Simulation summary

When wurtzite AlN (space group P63mc) (-2.4% biaxial strain in the (10-10) plane) is calculated with MEAM (force field), the strain energy per atom is 10.32 meV atom⁻¹ and the direction-averaged in-plane stress σ_ip (positive for tension) is -6.420 GPa.
When Rh3CuAl4 (space group P4/mmm) is calculated with DFT-PBEsol, the N(E) within ~0.2 eV of E_F is 0.226 states/eV per atom, the polycrystalline shear modulus in the Voigt-Reuss-Hill approximation is 98.94 GPa, the E_VRH is 252.4 GPa, the C11 is 309.2 GPa, the C12 is 127.5 GPa and the C13 is 137.9 GPa.
We ran DFT-PBEsol on PbLaLiSeTe2 (space group Cmcm) and found that its formation enthalpy is -1.05 eV/atom.
We ran rVV10 on ZrS3 (zirconium trisulfide) (space group P2_1/m) (+1% uniaxial strain along [100]) (remark: without LO-TO splitting) and found that its highest Γ-point phonon frequency is 498 cm-1. In the lab, unstrained ZrS3 (P21/m) shows a highest zone-centre phonon of 525 cm⁻¹ (Raman).